Simulation summary

Task: estimate the r²SCAN result for HfNb3O8 (Pmmm, orthorhombic) (remark: doubtful: it includes the strain energy of another functional's geometry).
Answer: heat of formation -2.95 eV atom⁻¹

Q: What does GGA-PBEsol give for Sc2WN2O2 (P-6m2, hexagonal)?
A: The crystal density is 6.592 g/cm³, the average nearest-neighbor distance is 2.087 Å, the cell length a is 3.247 Å, the c-axis lattice parameter is 9.210 Å and the average W-site bond length (3 nearest neighbors) is 1.875 Å.

Task: estimate the GGA-PBE result for Mg2Cd2Se3Te (Cm).
Answer: min. Mg–1NN distance 2.593 Å and maximum first-shell bond length around magnesium 2.803 Å

Task: estimate the GLLB-SC result for ordered Ge0.25Si0.75O2 (Pmmm, orthorhombic) (under 10 GPa pressure).
Answer: reciprocal of the direction-averaged inverse hole effective mass 1.560 m₀

Q: What does r2SCAN+D4 give for Zn7S2Se5 (R3m, rhombohedral) (remark: doubtful: it includes the strain energy of another functional's geometry)?
A: The heat of formation is -0.87 eV atom⁻¹.

Task: estimate the HSE result for tetragonal PbTiO3 (P4mm).
Answer: theoretical bandgap energy 3.00 eV

Task: estimate the GGA-PBEsol result for MoTi (Pm-3m, cubic) (at the lattice parameters of NbTi).
Answer: bulk modulus B_0 129 GPa

Q: What does PET-OMat-S (machine-learned potential) give for LaBiAl2O6 (P42/mcm, tetragonal) (ε_biax = -2% in the (001) plane)?
A: The total energy per atom referenced to zero strain is 8.790 meV per atom and the direction-averaged in-plane stress σ_ip (positive for tension) is -6.604 GPa.

Task: estimate the GGA-PBE result for C40 tantalum digermanide.
Answer: mean atomic volume 16.5 A^3/atom
Experiment gives it a volume of 15.79 Å³/atom (diffraction).

Task: estimate the LAK result for Nb2MoN3 (P-6m2, hexagonal) (under 4 GPa pressure).
Answer: density of states within about 0.2 eV of the Fermi energy 0.349 states/eV per atom

Q: What does GGA-PBEsol give for LuAlO3 (LuAP) (P63/mmc, hexagonal) ((10-10) biaxial strain, ε_∥ = -1.5%, ε_⊥ = 0)?
A: The total energy per atom referenced to zero strain is 7.821 meV per atom and the direction-averaged in-plane stress σ_ip (positive for tension) is -7.116 GPa.

Q: What does GGA-PBE give for ordered W0.5Mo0.5N (P3m1, trigonal) ((0001) biaxial strain, ε_∥ = -4.5%, ε_⊥ = 0)?
A: The average nearest-neighbor distance is 2.115 Å, the min. N–1NN distance is 2.095 Å and the maximum first-shell bond length around nitrogen is 2.190 Å.

Task: estimate the GGA-PBEsol result for ordered VTa0.5Nb0.5O4 (C2/m, monoclinic).
Answer: magnetization M 0.30 μB/atom

Q: What does PW91 give for L12 Ni3Fe?
A: The heat of formation is -0.09 eV atom⁻¹.

Task: estimate the GGA-PBEsol result for FeNiN (P4/mmm, tetragonal) (ε_biax = +1% in the (001) plane).
Answer: magnetization M 0.77 μB/atom

Q: What does SCAN give for PtTi3SiGe3 (Pm) (on the lattice of PtNi3SiGe3)?
A: The density of states within about 0.2 eV of the Fermi energy is 0.640 states/eV per atom.